compound & symmetry & case & expt. & method & volume per atom [Å³ per atom] \\
\hline
36H-SiC & P3m1 & -0.75% biaxial strain in the (0001) plane & unstrained SiC (P3m1): volume = 10.33 Å³/atom (diffraction) & r2SCAN+D3(BJ) & 10.1 \\
TiBi$_{2}$AlO$_{6}$ & R3, rhombohedral & - & - & optPBE-vdW & 12.1 \\
BaYCu$_{2}$Si$_{2}$ & P$\bar{3}$m1, trigonal & - & - & GGA-PBEsol & 20.8 \\
CTe$_{2}$ & Pbcn, orthorhombic & +1.2% biaxial strain in the (001) plane & - & rVV10 & 34.1 \\